Relaxed structures from a DFT study of interstitial Co in PbZrO3 (Pbam)

They can include metastable forms and reference structures, such as a clean host or a free molecule. Learned potentials proposed many of the starting structures, and made any amorphous part.

A periodic cell (CoO48Pb16Zr16, charge -1), relaxed in HSE06 with forces of up to 0.11 eV/Å left:
81
Lattice="-5.9157 0 8.2202 5.9157 0 8.2202 0 11.8259 0" pbc="T T T"
O 0.14 2.889 1.812
O -0.187 8.987 1.768
Zr 1.411 4.454 2.021
Zr -1.406 7.392 2.036
O 0.055 5.968 2.176
Zr 1.56 10.383 2.253
O -0.007 0.005 2.435
Pb 1.069 1.51 4.089
O -1.683 1.756 4.104
O 1.702 4.228 4.096
Pb -1.852 4.449 4.053
Pb 1.79 7.358 4.107
O -1.626 7.756 4.101
O 0.925 9.634 4.099
Pb -1.283 10.299 4.142
O 0.031 0.036 5.769
O -2.871 5.868 5.763
O 3.094 5.821 5.882
Zr 1.566 10.388 5.94
O 0.108 6.017 6.029
O 3.07 11.798 6.026
Zr -1.54 1.488 6.145
Zr 1.425 4.452 6.165
Zr -1.395 7.385 6.168
O 2.732 8.685 6.218
Zr -4.344 10.383 6.212
O -2.848 11.752 6.183
O -3.181 8.682 6.338
O 0.114 2.91 6.391
O 3.087 3.023 6.437
O -0.251 9.048 6.394
O -2.84 3.037 6.491
Pb -4.721 1.483 8.142
Pb 4.135 4.342 8.148
Pb 1.787 7.521 8.129
O 1.241 10.602 8.122
O -1.141 1.17 8.198
O 4.756 1.173 8.224
Pb 1.213 1.504 8.21
Pb -1.797 4.354 8.238
O -4.128 4.815 8.21
O 1.77 4.797 8.21
O -1.769 7.155 8.212
O 4.141 7.152 8.202
Pb -1.129 10.342 8.154
Pb -4.146 7.53 8.291
Pb 4.805 10.301 8.265
O -4.67 10.6 8.291
O 0.195 2.862 10.019
O -2.774 3.076 10.015
O 3.134 3.092 9.971
O 2.792 8.737 10.043
O -0.158 9.015 10.103
Zr -1.472 1.49 10.243
Zr -1.385 7.352 10.246
O -3.147 8.716 10.202
Zr 1.575 10.37 10.191
O 2.958 0.029 10.274
Zr 4.382 1.481 10.265
Zr 1.442 4.461 10.258
O -2.886 0.007 10.388
O 0.045 5.929 10.389
O 0.112 0.064 10.502
O -2.861 5.858 10.551
O 3.006 5.895 10.658
Pb 1.25 1.296 12.245
Co -2.733 0.137 12.318
O -1.359 1.7 12.317
O 1.682 4.078 12.322
Pb -1.849 4.51 12.273
O -1.549 7.624 12.322
Pb -1.04 10.044 12.294
O 1.519 10.201 12.322
Pb 1.883 7.412 12.372
O 0.193 0.148 14.183
O 0.123 6.004 14.252
Zr -1.469 1.493 14.382
Zr 1.443 4.452 14.368
Zr -1.381 7.345 14.386
O -0.191 9.047 14.555
O 0.113 2.95 14.674

A periodic cell (CoO48Pb16Zr16, charge -2, net moment 1 μB), relaxed in HSE06:
81
Lattice="-5.9157 0 8.2202 5.9157 0 8.2202 0 11.8259 0" pbc="T T T"
O 0.106 2.962 1.779
O -0.248 9.018 1.87
Zr 1.442 4.466 2.014
Zr -1.403 7.378 2.009
O 0.079 0.028 2.228
Zr -1.485 1.473 2.179
O 0.086 5.99 2.18
Zr 1.588 10.398 2.212
Pb 0.994 1.527 4.092
O -2.253 1.595 4.096
O 1.694 4.121 4.098
Pb -1.855 4.456 4.092
Pb 1.786 7.363 4.106
O -1.616 7.74 4.097
O 0.994 9.72 4.097
Pb -1.253 10.085 4.14
O -2.875 5.862 5.711
O 3.079 5.848 5.787
O 0.064 0.014 5.954
Zr -1.477 1.485 6.017
O 0.09 5.993 6.016
Zr 1.59 10.399 5.988
Zr 4.422 1.472 6.19
Zr 1.444 4.46 6.185
Zr -1.403 7.367 6.194
O 2.721 8.655 6.213
Zr -4.337 10.413 6.204
O 3.165 11.703 6.2
O -3.181 8.675 6.286
O -0.274 9.031 6.295
O -2.788 11.703 6.274
O 0.105 2.966 6.428
O -2.809 3.057 6.448
O 3.13 3.06 6.436
Pb -4.75 1.523 8.147
Pb 1.76 7.655 8.148
O 1.301 10.373 8.134
Pb -1.166 10.49 8.079
O -1.19 1.268 8.152
Pb -1.749 4.229 8.195
Pb 4.164 4.23 8.235
O -4.137 4.804 8.205
O 1.785 4.806 8.212
O -1.769 7.19 8.218
O 4.146 7.184 8.196
O 4.725 1.281 8.262
Pb 1.171 1.523 8.298
Pb -4.165 7.666 8.279
O -4.609 10.379 8.279
Pb 4.757 10.467 8.346
O 0.139 2.948 9.983
O -2.793 3.048 9.969
O 3.1 3.048 9.965
O 2.745 8.679 10.108
O 3.134 11.694 10.134
Zr -1.495 1.471 10.232
Zr 1.442 4.488 10.241
Zr -1.392 7.36 10.246
O -3.191 8.656 10.198
O -0.199 9.054 10.232
Zr 1.582 10.405 10.212
O -2.735 11.688 10.213
O 0.234 0.186 10.27
O 0.103 6 10.398
O -2.835 5.844 10.624
O 3.045 5.855 10.697
Co -2.737 0.183 12.318
Pb 1.287 1.521 12.329
O -1.35 1.681 12.318
O 1.666 4.046 12.317
Pb -1.862 4.444 12.321
Pb 1.853 7.428 12.342
O -1.559 7.707 12.318
Pb -1.034 9.985 12.322
O 1.432 10.245 12.317
O 0.105 5.998 14.226
O 0.216 0.171 14.359
Zr 1.445 4.481 14.4
Zr -1.392 7.354 14.392
O -0.201 9.049 14.407
O 0.151 2.938 14.645

A periodic cell (CoO48Pb16Zr16, charge -3), relaxed in HSE06 with forces of up to 0.11 eV/Å left:
81
Lattice="-5.9157 0 8.2202 5.9157 0 8.2202 0 11.8259 0" pbc="T T T"
O -0.102 8.912 1.826
O 0.108 2.909 2.142
Zr 1.379 4.424 2.09
O 0.034 5.931 2.072
Zr -1.382 7.33 2.059
O -0.107 0.024 2.348
O 1.723 4.288 4.15
O -1.585 7.471 4.079
Pb 1.766 7.801 4.09
O 1.237 10.116 4.054
Pb 1.113 1.583 4.235
O -1.306 1.823 4.219
Pb -1.823 4.252 4.188
Pb -1.133 10.29 4.299
O -0.057 11.818 5.847
O -3.085 8.839 5.914
O 2.963 0.036 6.038
O 2.79 8.794 6.045
O -2.699 3.19 6.107
O -3.063 0.102 6.152
Zr -1.55 1.496 6.247
O 0.293 2.765 6.236
O 3.273 3.118 6.196
Zr 1.428 4.532 6.18
O -0.032 5.89 6.223
O -2.989 5.996 6.206
Zr -1.448 7.345 6.159
O -0.207 9.044 6.182
Zr 1.557 10.416 6.184
O 2.944 5.908 6.273
Zr -4.491 10.391 6.266
Pb -4.291 1.492 7.993
Pb 4.514 10.031 8.113
O -1.121 1.427 8.25
Pb 1.233 1.779 8.248
O 1.708 4.209 8.228
Pb 4.113 4.206 8.192
O 4.195 7.472 8.214
O -1.707 7.667 8.203
O -3.847 9.885 8.187
Pb -1.311 10.06 8.211
O 1.329 10.461 8.216
O 4.275 1.672 8.322
O -4.245 4.397 8.251
Pb -4.129 7.56 8.411
Pb -1.858 4.471 8.465
Pb 1.83 7.427 8.461
Co 5.583 0.287 8.651
O -2.897 5.906 10.089
O 0.001 5.947 10.068
O 2.885 6.004 10.099
O -0.201 9.024 10.138
Zr -4.515 10.467 10.092
O 0.191 2.85 10.202
O -2.735 3.137 10.244
O -2.988 0.017 10.292
Zr -1.565 1.449 10.288
Zr 1.418 4.508 10.333
Zr -1.426 7.371 10.328
O 2.757 8.761 10.267
Zr 1.527 10.42 10.275
Zr 4.313 1.517 10.402
O 3.129 3.224 10.417
O -3.178 8.682 10.406
O 2.806 0.123 10.56
O -0.051 11.822 10.602
Pb -1.148 10.355 12.223
Pb 1.129 1.501 12.267
O -1.367 1.792 12.322
O -1.556 7.431 12.344
O 1.25 9.995 12.315
O 1.627 4.468 12.354
Pb 1.825 7.714 12.404
Pb -1.773 4.106 12.503
O 0.002 11.786 13.651
O 0.254 2.79 14.44
Zr 1.433 4.511 14.436
O -0.067 5.849 14.439
Zr -1.449 7.299 14.385
Zr -1.366 1.34 14.507
O -0.156 8.972 14.573

A periodic cell (CoO48Pb16Zr16, charge +3, net moment 4 μB), relaxed in HSE06 with forces of up to 0.14 eV/Å left:
81
Lattice="-5.9157 0 8.2202 5.9157 0 8.2202 0 11.8259 0" pbc="T T T"
O 0.132 2.92 1.917
O -0.285 9.151 1.904
Zr -1.416 7.387 2.039
Zr 1.4 4.544 2.081
O 0.235 0.231 2.201
O 0.089 6.041 2.157
O -1.383 1.729 4.131
O 1.638 4.227 4.124
Pb -1.823 4.386 4.131
Pb 1.867 7.413 4.086
O -1.589 7.781 4.098
O 1.271 10.04 4.077
Pb -1.135 10.207 4.085
Pb 1.14 1.527 4.669
O -2.95 5.921 5.812
O 2.962 5.948 5.833
O -0.021 0.012 5.893
O 2.787 0.127 5.987
Zr 4.303 1.45 6.13
O -0.056 5.875 6.096
Zr -1.426 7.378 6.135
Zr -4.384 10.245 6.126
Zr 1.523 10.305 6.148
O -3.097 0.08 6.174
Zr -1.612 1.433 6.177
Zr 1.43 4.535 6.166
O 0.265 2.777 6.316
O 3.163 3.128 6.289
O 2.805 8.762 6.323
O -0.182 9.011 6.347
O -2.759 3.112 6.376
O -3.079 8.756 6.39
Pb -4.786 1.292 7.639
Pb -1.794 4.442 8.149
O -1.16 1.22 8.209
O 4.651 1.275 8.182
Pb 4.151 4.307 8.214
O 1.813 4.746 8.221
O -4.109 4.786 8.22
O -1.769 7.059 8.209
O 4.167 7.157 8.211
Pb -4.125 7.416 8.187
Pb 1.795 7.454 8.213
Pb -1.154 10.282 8.207
Pb 4.722 10.311 8.185
O -4.743 10.513 8.198
O 1.216 10.59 8.206
Pb 1.188 1.494 8.267
O -3.042 2.796 10.118
O 0.12 2.892 10.072
O 3.114 3.068 10.051
O -3.161 8.674 10.096
O 2.726 8.677 10.093
O -0.241 9.051 10.128
Co -4.365 1.514 10.244
Zr -1.382 7.324 10.247
Zr -4.362 10.275 10.239
Zr 1.601 10.374 10.25
O -2.975 0.013 10.32
Zr -1.413 1.416 10.272
Zr 4.365 1.495 10.283
Zr 1.437 4.451 10.269
O 3.098 11.728 10.337
O 0.14 6.015 10.403
O 0.082 0.038 10.499
O -2.842 5.809 10.581
O 3.03 5.903 10.636
Pb 1.813 7.323 12.193
Pb -1.092 10.145 12.2
Pb 1.123 1.545 12.341
O -1.276 1.746 12.319
O 1.664 4.115 12.318
O -1.618 7.727 12.304
O 1.31 10.084 12.306
Pb -1.825 4.445 12.435
O 0.064 0.094 14.249
O -0.024 5.89 14.235
Zr 1.428 4.497 14.372
Zr -1.402 7.376 14.384
O 0.212 2.828 14.48
O -0.186 9.015 14.506

A periodic cell (CoO48Pb16Zr16, charge +3, net moment 2 μB), relaxed in HSE06:
81
Lattice="-5.9157 0 8.2202 5.9157 0 8.2202 0 11.8259 0" pbc="T T T"
O 0.251 2.812 1.933
O -0.277 9.14 1.904
Zr -1.405 7.37 2.043
Zr 1.446 4.54 2.083
O 0.068 5.988 2.145
O 0.224 0.22 2.204
O -1.364 1.735 4.13
O 1.635 4.228 4.13
Pb -1.82 4.361 4.115
Pb 1.873 7.426 4.112
O -1.576 7.775 4.1
O 1.26 10.048 4.085
Pb -1.145 10.179 4.117
Pb 1.148 1.541 4.678
O -2.93 5.902 5.813
O 2.978 5.938 5.834
O -0.014 0.024 5.924
O 2.814 0.097 6.005
O -3.077 0.053 6.148
Zr 4.306 1.44 6.131
O -0.038 5.896 6.122
Zr -1.433 7.373 6.137
Zr -4.385 10.257 6.128
Zr -1.614 1.426 6.165
Zr 1.421 4.534 6.17
Zr 1.525 10.311 6.151
O 0.242 2.8 6.332
O 3.149 3.121 6.275
O 2.781 8.743 6.309
O -0.206 9.03 6.341
O -2.782 3.095 6.37
O -3.105 8.74 6.373
Pb -4.751 1.326 7.617
Pb -1.802 4.426 8.11
O -1.181 1.241 8.206
O 4.652 1.33 8.179
Pb 4.152 4.261 8.197
O 1.834 4.73 8.221
O -4.116 4.774 8.212
O -1.775 7.077 8.214
O 4.176 7.181 8.215
Pb -4.116 7.435 8.194
Pb 1.802 7.458 8.228
Pb -1.147 10.271 8.209
Pb 4.73 10.296 8.168
O -4.734 10.496 8.197
O 1.216 10.562 8.209
Pb 1.165 1.482 8.26
O -3.034 2.816 10.118
O 0.136 2.89 10.078
O 3.174 3.091 10.081
O -3.153 8.713 10.102
O 2.725 8.682 10.109
O -0.231 9.039 10.125
Zr -4.405 10.281 10.242
O -3.082 0.136 10.317
Co -4.361 1.506 10.255
Zr -1.419 1.459 10.262
Zr 4.381 1.459 10.282
Zr 1.454 4.459 10.263
Zr -1.381 7.327 10.25
Zr 1.587 10.373 10.257
O 3.08 11.742 10.338
O 0.144 6.013 10.398
O 0.045 0.03 10.469
O -2.85 5.823 10.579
O 3.023 5.917 10.64
Pb 1.81 7.335 12.187
Pb -1.102 10.13 12.22
Pb 1.111 1.563 12.323
O -1.278 1.737 12.312
O 1.676 4.114 12.311
O -1.622 7.726 12.307
O 1.282 10.086 12.308
Pb -1.821 4.426 12.46
O 0.053 0.092 14.249
O -0.007 5.914 14.224
O 0.196 2.843 14.449
Zr 1.423 4.502 14.366
Zr -1.404 7.372 14.39
O -0.212 9.039 14.495

A periodic cell (CoO48Pb16Zr16, charge +1), relaxed in HSE06:
81
Lattice="-5.9157 0 8.2202 5.9157 0 8.2202 0 11.8259 0" pbc="T T T"
O 0.189 2.854 1.877
O -0.246 9.097 1.885
Zr -1.402 7.387 2.044
Zr -1.467 1.461 2.055
Zr 1.414 4.481 2.063
O 0.039 5.962 2.167
O 0.172 0.139 2.265
O -1.33 1.759 4.126
O 1.623 4.151 4.14
Pb -1.83 4.408 4.054
Pb 1.855 7.437 4.11
O -1.609 7.763 4.1
O 1.296 10.027 4.096
Pb -1.114 10.25 4.146
Pb 1.277 1.61 4.56
O -2.897 5.862 5.804
O 3.015 5.884 5.819
O 0.016 0.009 5.924
O 2.967 11.787 6.008
Zr -1.558 1.428 6.137
Zr 4.346 1.456 6.147
O 0.046 5.987 6.076
Zr -1.433 7.367 6.147
Zr -4.371 10.289 6.129
O -2.96 11.783 6.074
Zr 1.403 4.52 6.187
Zr 1.542 10.343 6.159
O 2.734 8.692 6.323
O -0.233 9.04 6.328
O 0.123 2.905 6.428
O -2.853 3.021 6.425
O 3.076 3.051 6.363
O -3.164 8.692 6.35
Pb -4.655 1.376 7.709
O -1.197 1.185 8.217
O 4.713 1.205 8.171
Pb -1.838 4.325 8.151
Pb 4.138 4.299 8.206
O -4.16 4.782 8.205
O 1.807 4.769 8.228
O -1.779 7.113 8.215
O 4.165 7.151 8.213
Pb -4.123 7.435 8.224
Pb 1.782 7.473 8.232
Pb -1.15 10.286 8.197
Pb 4.728 10.35 8.206
O -4.73 10.547 8.182
O 1.217 10.56 8.213
Pb 1.133 1.559 8.252
O -2.961 2.909 10.046
O 0.13 2.889 10.029
O 3.16 3.075 10.046
O -3.173 8.705 10.092
O 2.741 8.694 10.089
O -0.212 9.027 10.091
Co -4.343 1.488 10.24
O -3.001 0.039 10.346
Zr -1.511 1.451 10.271
Zr 1.426 4.463 10.269
Zr -1.398 7.364 10.261
Zr -4.399 10.336 10.253
Zr 1.583 10.381 10.261
O 0.092 5.988 10.413
O 3.075 11.757 10.353
O 0.071 0.055 10.551
O -2.883 5.834 10.606
O 3.017 5.902 10.636
Pb 1.825 7.373 12.24
Pb 1.098 1.478 12.306
O -1.328 1.77 12.306
O 1.667 4.116 12.308
O -1.642 7.723 12.316
O 1.319 10.034 12.305
Pb -1.1 10.241 12.322
Pb -1.833 4.477 12.394
O 0.053 0.059 14.063
O 0.042 5.978 14.213
Zr 1.403 4.487 14.356
Zr -1.41 7.383 14.387
O 0.097 2.918 14.49
O -0.241 9.063 14.494

A periodic cell (CoO48Pb16Zr16, charge -1, net moment 2 μB), relaxed in HSE06:
81
Lattice="-5.9157 0 8.2202 5.9157 0 8.2202 0 11.8259 0" pbc="T T T"
O 0.143 2.912 1.756
Zr 1.441 4.481 2.012
Zr -1.377 7.395 2.04
O -0.154 9.004 2.083
Zr -1.493 1.49 2.206
O 0.033 5.931 2.2
O 0.033 11.823 2.217
O -2.28 1.375 4.096
Pb 0.981 1.675 4.092
O 1.65 4.079 4.097
Pb -1.845 4.528 4.095
Pb 1.865 7.425 4.102
O -1.686 7.734 4.098
Pb -1.127 10.203 4.122
O 1.568 10.175 4.099
O -2.899 5.88 5.744
O 3.013 5.883 5.751
Zr -1.488 1.489 5.99
O 0.034 5.928 5.996
O 0.023 11.811 5.957
O -0.155 8.999 6.097
Zr 4.407 1.479 6.17
Zr 1.44 4.474 6.185
Zr -1.376 7.389 6.16
Zr -4.356 10.405 6.194
Zr 1.56 10.363 6.165
O 3.123 11.705 6.242
O -3.13 8.697 6.338
O 2.767 8.675 6.349
O -2.777 11.666 6.335
O 0.146 2.908 6.443
O -2.793 3.053 6.408
O 3.143 3.074 6.434
Pb -1.321 10.633 8.06
O -1.187 1.208 8.166
O 4.727 1.212 8.248
Pb -4.76 1.561 8.174
Pb -1.751 4.268 8.167
O -4.131 4.785 8.197
O 1.786 4.783 8.218
O -1.724 7.145 8.2
O 4.193 7.141 8.215
Pb -4.103 7.579 8.194
Pb 1.814 7.576 8.227
O -4.686 10.367 8.224
O 1.219 10.371 8.193
Pb 1.161 1.562 8.26
Pb 4.163 4.272 8.253
Pb 4.598 10.623 8.39
O 0.141 2.911 9.983
O -2.775 3.072 9.976
O 3.119 3.052 10.006
O -3.149 8.676 10.068
O 2.792 8.706 10.061
O 3.137 11.67 10.071
Zr -1.392 7.374 10.236
Zr 1.56 10.403 10.226
O -2.781 11.696 10.167
Zr -1.51 1.481 10.252
Zr 1.426 4.476 10.264
Zr -4.356 10.363 10.257
O 0.181 0.133 10.365
O 0.034 5.935 10.418
O -0.129 8.975 10.352
O -2.905 5.884 10.663
O 3.016 5.88 10.668
Co -2.895 0.092 12.316
Pb 1.242 1.479 12.325
O -1.377 1.657 12.319
O 1.655 4.078 12.318
Pb -1.858 4.471 12.321
Pb 1.865 7.444 12.334
O -1.679 7.724 12.319
Pb -0.956 10.002 12.323
O 1.483 10.248 12.317
O 0.038 5.936 14.214
O 0.177 0.128 14.266
O -0.127 8.97 14.28
Zr 1.427 4.471 14.375
Zr -1.392 7.371 14.403
O 0.145 2.908 14.651

A periodic cell (CoO48Pb16Zr16, charge +2, net moment 3 μB), relaxed in HSE06 with forces of up to 0.12 eV/Å left:
81
Lattice="-5.9157 0 8.2202 5.9157 0 8.2202 0 11.8259 0" pbc="T T T"
O -0.266 9.096 1.94
O 0.141 2.94 1.953
Zr 1.411 4.547 2.082
Zr -1.419 7.371 2.06
O 0.095 0.126 2.151
O 0.049 6.003 2.189
Pb -1.783 4.324 3.989
O -1.42 1.74 4.144
O 1.651 4.238 4.126
Pb 1.853 7.393 4.14
O -1.594 7.776 4.115
O 1.239 10.06 4.105
Pb -1.132 10.155 4.121
Pb 1.182 1.573 4.671
O -2.902 5.897 5.823
O 3.009 5.923 5.842
O 0.01 0.063 5.963
O 2.829 0.065 6.006
Zr 4.316 1.404 6.128
O 0.085 6.004 6.091
Zr -4.391 10.27 6.147
O -3.074 0.046 6.213
Zr -1.594 1.412 6.171
O 3.121 3.087 6.192
Zr 1.43 4.525 6.195
Zr -1.412 7.336 6.157
Zr 1.508 10.306 6.165
O 0.205 2.839 6.27
O -3.15 8.71 6.316
O 2.75 8.725 6.304
O -0.249 9.062 6.32
O -2.859 3.015 6.47
Pb -4.71 1.401 7.6
O -1.19 1.375 8.228
O 4.525 1.562 8.192
Pb 4.23 4.055 8.218
O 1.804 4.638 8.227
O -4.132 4.77 8.227
O -1.743 7.226 8.223
O 4.195 7.29 8.221
Pb -4.1 7.486 8.225
Pb 1.823 7.489 8.228
Pb 4.772 10.212 8.198
O -4.7 10.351 8.218
O 1.205 10.514 8.215
Pb 1.148 1.442 8.331
Pb -1.846 4.205 8.253
Pb -1.176 10.188 8.251
O -2.9 2.944 10.099
O 2.74 8.714 10.121
Co -4.386 1.53 10.216
O 0.208 2.84 10.183
O 3.185 3.128 10.181
O -3.14 8.724 10.153
O -0.235 9.047 10.15
O -3.015 0.046 10.325
Zr -1.461 1.402 10.295
Zr 4.383 1.418 10.297
Zr 1.455 4.486 10.253
Zr -1.388 7.314 10.271
Zr -4.395 10.294 10.271
Zr 1.56 10.36 10.278
O 2.971 11.816 10.326
O 0.057 0.047 10.401
O 0.117 5.993 10.397
O -2.878 5.879 10.586
O 3.001 5.93 10.639
Pb 1.15 1.672 12.206
O -1.276 1.706 12.327
O 1.694 4.108 12.331
Pb 1.838 7.347 12.292
O -1.599 7.739 12.328
Pb -1.134 10.095 12.271
O 1.258 10.114 12.327
Pb -1.861 4.365 12.417
O 0.069 5.971 14.237
O 0.026 0.073 14.398
Zr 1.46 4.519 14.374
Zr -1.393 7.337 14.394
O 0.184 2.877 14.464
O -0.246 9.053 14.483

A periodic cell (CoO48Pb16Zr16, charge +4, net moment 3 μB), relaxed in HSE06 with forces of up to 0.14 eV/Å left:
81
Lattice="-5.9157 0 8.2202 5.9157 0 8.2202 0 11.8259 0" pbc="T T T"
O 0.292 2.787 1.895
O -0.267 9.136 1.886
Zr 1.464 4.567 2.098
O 0.038 5.959 2.144
Zr -1.41 7.37 2.057
O 0.26 0.265 2.208
O -1.345 1.738 4.137
O 1.618 4.215 4.138
Pb -1.811 4.354 4.125
O -1.57 7.777 4.112
O 1.247 10.073 4.089
Pb 1.88 7.427 4.151
Pb -1.151 10.161 4.17
Pb 1.136 1.53 4.689
O -2.961 5.936 5.83
O 2.961 5.946 5.838
O -0.053 0.008 5.952
O 2.804 0.092 6.042
Zr 4.276 1.435 6.122
Zr -1.433 7.371 6.149
Zr -4.407 10.23 6.127
O -3.159 0.132 6.223
Zr -1.618 1.449 6.199
Zr 1.417 4.524 6.181
O -0.066 5.866 6.157
Zr 1.515 10.308 6.171
O 3.173 3.138 6.293
O 2.787 8.745 6.319
O -0.202 9.023 6.337
O 0.233 2.8 6.371
O -2.735 3.146 6.368
O -3.081 8.776 6.4
Pb -4.834 1.193 7.595
Pb -1.749 4.471 8.103
O -1.184 1.248 8.226
O 4.691 1.277 8.185
Pb 4.163 4.314 8.22
O 1.84 4.728 8.236
O -4.089 4.811 8.228
O -1.775 7.069 8.227
O 4.164 7.157 8.226
Pb -4.111 7.406 8.204
Pb 1.793 7.445 8.247
Pb -1.151 10.277 8.225
Pb 4.679 10.27 8.169
O -4.768 10.611 8.204
O 1.213 10.567 8.222
Pb 1.166 1.481 8.256
O -3.06 2.794 10.105
O 0.154 2.87 10.1
O 3.2 3.105 10.103
O -3.136 8.743 10.101
O 2.734 8.69 10.109
O -0.221 9.032 10.142
Co -4.353 1.513 10.197
O -3.104 0.165 10.302
Zr -1.399 1.461 10.277
Zr 4.371 1.459 10.295
Zr 1.454 4.458 10.278
Zr -1.378 7.332 10.268
Zr -4.423 10.265 10.255
Zr 1.584 10.369 10.267
O 3.062 11.764 10.344
O 0.132 6 10.415
O 0.007 0.001 10.491
O -2.865 5.848 10.607
O 3.003 5.931 10.652
Pb 1.797 7.316 12.191
Pb -1.109 10.141 12.211
Pb 1.126 1.573 12.33
O -1.284 1.765 12.329
O 1.669 4.105 12.332
O -1.617 7.727 12.326
O 1.285 10.088 12.323
Pb -1.795 4.454 12.5
O 0.002 0.054 14.225
O -0.048 5.854 14.238
Zr 1.449 4.499 14.394
Zr -1.403 7.361 14.405
O 0.259 2.779 14.497
O -0.181 9.004 14.55

A periodic cell (CoO48Pb16Zr16, charge +5, net moment 4 μB), relaxed in HSE06 with forces of up to 0.11 eV/Å left:
81
Lattice="-5.9157 0 8.2202 5.9157 0 8.2202 0 11.8259 0" pbc="T T T"
O 0.324 2.773 1.89
O -0.26 9.155 1.862
Zr -1.413 7.384 2.049
Zr 1.487 4.633 2.103
O 0.054 5.984 2.136
O 0.296 0.315 2.196
O -1.331 1.732 4.118
O 1.603 4.207 4.124
Pb -1.802 4.36 4.139
O -1.561 7.782 4.103
O 1.255 10.127 4.072
Pb 1.904 7.446 4.161
Pb -1.149 10.171 4.187
Pb 1.169 1.534 4.712
O -2.984 5.968 5.844
O 2.95 5.964 5.826
O -0.064 0.004 5.965
O 2.805 0.111 6.075
Zr 4.287 1.442 6.112
Zr -1.423 7.38 6.134
O -3.179 0.166 6.196
Zr -1.603 1.464 6.192
Zr -4.45 4.5 6.182
Zr 1.428 4.526 6.163
O -0.098 5.831 6.17
Zr 1.525 10.316 6.165
O -2.695 3.184 6.327
O 3.193 3.156 6.293
O 2.816 8.768 6.307
O -0.177 9.018 6.316
O 0.243 2.798 6.379
O -3.048 8.807 6.402
Pb -4.829 1.142 7.565
Pb -1.688 4.507 8.06
Pb 4.657 10.272 8.131
O -1.199 1.259 8.223
O 4.727 1.269 8.188
Pb 1.184 1.474 8.229
Pb 4.165 4.352 8.211
O 1.848 4.742 8.226
O -4.075 4.793 8.233
O -1.762 7.075 8.22
O 4.164 7.144 8.217
Pb -4.094 7.397 8.167
Pb 1.792 7.434 8.231
Pb -1.148 10.284 8.192
O 1.217 10.577 8.213
O -4.762 10.681 8.195
O -3.093 2.76 10.103
O 0.152 2.885 10.093
O 3.191 3.095 10.092
O 2.74 8.689 10.094
O -3.129 8.76 10.086
O -0.213 9.045 10.127
Co -4.351 1.541 10.211
Zr -4.431 10.239 10.245
O -3.136 0.22 10.291
Zr -1.339 1.469 10.274
Zr 4.332 1.458 10.29
Zr 1.466 4.471 10.272
Zr -1.361 7.351 10.259
Zr 1.583 10.352 10.252
O 3.057 11.764 10.333
O 0.144 6.014 10.405
O 0.001 11.824 10.491
O -2.857 5.867 10.614
O 3.016 5.931 10.64
Pb 1.794 7.309 12.176
Pb -1.108 10.163 12.209
Pb 1.158 1.597 12.342
O -1.296 1.785 12.322
O 1.669 4.116 12.329
O -1.599 7.734 12.322
O 1.285 10.077 12.311
Pb -1.748 4.47 12.522
O -0.024 0.025 14.191
O -0.079 5.811 14.235
Zr 1.511 10.223 14.322
Zr -1.392 7.363 14.401
O 0.295 2.75 14.478
O -0.142 8.982 14.576

A periodic cell (CoO48Pb16Zr16, charge +5, net moment 2 μB), relaxed in HSE06:
81
Lattice="-5.9157 0 8.2202 5.9157 0 8.2202 0 11.8259 0" pbc="T T T"
O 0.303 2.79 1.81
O -0.24 9.14 1.831
Zr 1.477 4.571 2.086
O 0.047 5.96 2.118
Zr -1.394 7.372 2.052
O 0.274 0.301 2.203
O -1.369 1.738 4.141
O 1.613 4.208 4.124
Pb -1.784 4.371 4.135
O -1.545 7.785 4.098
O 1.238 10.117 4.077
Pb 1.901 7.415 4.152
Pb -1.157 10.162 4.191
Pb 1.109 1.514 4.661
O -3.001 5.999 5.807
O 2.947 5.966 5.823
O -0.103 11.824 5.949
O 2.767 0.119 6.026
Zr 4.242 1.426 6.066
Zr -1.424 7.373 6.141
Zr -1.608 1.493 6.233
Zr -4.414 4.51 6.193
Zr 1.428 4.516 6.168
O -0.081 5.844 6.154
Zr 1.507 10.303 6.17
O -3.284 0.278 6.349
O 3.212 3.154 6.298
O 2.826 8.78 6.313
O -0.18 9.015 6.316
O 0.246 2.793 6.363
O -2.645 3.237 6.353
O -3.027 8.853 6.408
Pb -4.969 1.018 7.565
Pb -1.681 4.49 8.134
O 4.756 1.218 8.158
O -1.159 1.278 8.23
Pb 1.199 1.494 8.249
Pb 4.187 4.346 8.219
O 1.846 4.735 8.229
O -4.043 4.857 8.225
O -1.755 7.082 8.222
O 4.163 7.155 8.215
Pb -4.095 7.39 8.213
Pb 1.796 7.432 8.23
Pb 4.59 10.203 8.175
Pb -1.163 10.282 8.216
O 1.223 10.579 8.208
O -4.805 10.78 8.194
O -3.053 2.806 10.05
Co -4.337 1.531 10.146
O 0.191 2.865 10.107
O 3.217 3.106 10.086
O 2.76 8.709 10.081
O -3.106 8.796 10.089
O -0.201 9.045 10.129
Zr 1.59 10.37 10.245
O -3.094 0.185 10.266
Zr -1.388 1.478 10.269
Zr 4.372 1.464 10.314
Zr 1.476 4.464 10.273
Zr -1.36 7.348 10.263
Zr -4.423 10.279 10.281
O 3.062 11.779 10.31
O 0.144 6.003 10.412
O -0.006 11.817 10.5
O -2.867 5.881 10.614
O 3.011 5.936 10.651
Pb 1.797 7.313 12.161
Pb -1.122 10.184 12.154
Pb 1.168 1.603 12.292
O -1.266 1.821 12.329
O 1.667 4.087 12.344
O -1.584 7.732 12.327
O 1.313 10.097 12.311
Pb -1.774 4.482 12.48
O -0.08 5.782 14.248
O -0.081 11.811 14.15
Zr 1.481 10.192 14.305
Zr -1.385 7.343 14.392
O 0.404 2.679 14.615
O -0.105 8.947 14.63
